r²SCAN predicts that the Er<sub>5</sub>Rh<sub>2</sub>O<sub>12</sub>(11-2) surface in #12 has a work function Φ of 5.31 eV.
r²SCAN predicts that the Pd<sub>4</sub>Cu<sub>3</sub>Al<sub>2</sub>(107) surface in #139 has a work function Φ of 4.76 eV.
r²SCAN predicts that the LaPd<sub>5</sub>(11-21) surface in #191 has a work function Φ of 4.31 eV.
r²SCAN gives the (10-10) surface of Ta2GeC in P63/mmc a work function Φ of 4.03 eV.
r²SCAN gives the (301) surface of Ni8Si in I4/mmm a work function Φ of 4.98 eV.
r²SCAN gives the (031) surface of Fe5Pd in Cmmm a work function Φ of 3.94 eV.
r²SCAN+rVV10 predicts that the La<sub>3</sub>Co<sub>2</sub>TlSn<sub>6</sub>(110) surface in #65 has a work function Φ of 3.98 eV.
r²SCAN predicts that the Zr<sub>6</sub>Tc<sub>5</sub>Au(01-13) surface in #164 has a work function Φ of 4.10 eV.
r²SCAN predicts that the SmRh<sub>3</sub>C(110) surface in #221 has a work function Φ of 3.67 eV.
r²SCAN gives the LuCu<sub>4</sub>In(11-20) surface in #186 a work function Φ of 4.20 eV.
r²SCAN predicts that the (112) surface of Ru2Ge3 in P-4c2 has a work function Φ of 4.53 eV.
r²SCAN+rVV10 predicts that the 2H-TaS<sub>2</sub>(0001) surface has a work function Φ of 6.12 eV. In the lab, TaS2 (P63/mmc) shows a work function of 5.6 eV.